{"compound": "half-Heusler TiPtGe", "space_group": "F-43m", "method": "hybrid DFT (HSE06)", "theoretical maximum bandgap in the neighbourhood of the Fermi energy [eV]": 1.644, "theoretical gap between the highest occupied and lowest unoccupied levels [eV]": 1.644}
{"compound": "monoclinic Sr4SbBr5", "space_group": "C2/m, #12", "method": "TASK", "theoretical maximum bandgap in the neighbourhood of the Fermi energy [eV]": 2.806, "theoretical gap between the highest occupied and lowest unoccupied levels [eV]": 2.806}
{"compound": "monoclinic MnLaF5", "space_group": "C2/c, #15", "method": "M05-2X", "remark": "not the ground state", "theoretical maximum bandgap in the neighbourhood of the Fermi energy [eV]": 8.894, "theoretical gap between the highest occupied and lowest unoccupied levels [eV]": 8.894, "max. atomic spin moment ms [μB]": 4.644}
{"compound": "orthorhombic SiO2 (silicon dioxide)", "space_group": "P2_12_12_1, #19", "experiment": "SiO2 (amorphous, fused silica): band gap = 9.0 eV (298 K)", "method": "DFT-LDA", "theoretical maximum bandgap in the neighbourhood of the Fermi energy [eV]": 5.419, "theoretical gap between the highest occupied and lowest unoccupied levels [eV]": 5.419}
{"compound": "orthorhombic AlInSe3", "space_group": "Cmc2_1, #36", "system": "neutral Se-on-Al antisite defect (SeAl), supercell size: 30 atoms", "method": "DD-r2SCANH", "theoretical maximum bandgap in the neighbourhood of the Fermi energy [eV]": 1.305, "theoretical gap between the highest occupied and lowest unoccupied levels [eV]": 1.305, "total spin moment ms of the cell [μB]": 1, "max. atomic spin moment ms [μB]": 0.353}
{"compound": "trigonal Sn4TiSe10", "space_group": "P-3m1, #164", "method": "r2SCAN+rVV10", "theoretical maximum bandgap in the neighbourhood of the Fermi energy [eV]": 0.348, "theoretical gap between the highest occupied and lowest unoccupied levels [eV]": 0.348}
{"compound": "rhombohedral Al2In3PSb4", "space_group": "R3m, #160", "method": "r2SCAN0", "theoretical maximum bandgap in the neighbourhood of the Fermi energy [eV]": 1.121, "theoretical gap between the highest occupied and lowest unoccupied levels [eV]": 1.121}
{"compound": "rhombohedral AgNa2SbBr6", "space_group": "R3, #146", "method": "hybrid DFT (HSE06)", "theoretical maximum bandgap in the neighbourhood of the Fermi energy [eV]": 2.740, "theoretical gap between the highest occupied and lowest unoccupied levels [eV]": 2.740}
{"compound": "Pb3Sn3S4Se2", "space_group": "P-1", "system": "neutral S-on-Pb antisite (site 2 of 2), 36-atom cell", "method": "r2SCAN+SOC", "theoretical maximum bandgap in the neighbourhood of the Fermi energy [eV]": 0.271, "theoretical gap between the highest occupied and lowest unoccupied levels [eV]": 0.271}
{"compound": "rhombohedral Ag2B2MnO6", "space_group": "R-3, #148", "method": "hybrid DFT (HSE06)", "theoretical maximum bandgap in the neighbourhood of the Fermi energy [eV]": 2.614, "theoretical gap between the highest occupied and lowest unoccupied levels [eV]": 2.614, "max. atomic spin moment ms [μB]": 2.986}
{"compound": "inverse spinel magnesium indium oxide", "space_group": "Imma, #74", "method": "DD-r2SCANH", "theoretical maximum bandgap in the neighbourhood of the Fermi energy [eV]": 4.047, "theoretical gap between the highest occupied and lowest unoccupied levels [eV]": 4.047}
{"compound": "β-bismuth tantalate", "experiment": "band gap = 3.06 eV (powder, UV-vis diffuse reflectance)", "method": "DD-RSH-CAM", "theoretical maximum bandgap in the neighbourhood of the Fermi energy [eV]": 4.859, "theoretical gap between the highest occupied and lowest unoccupied levels [eV]": 4.859}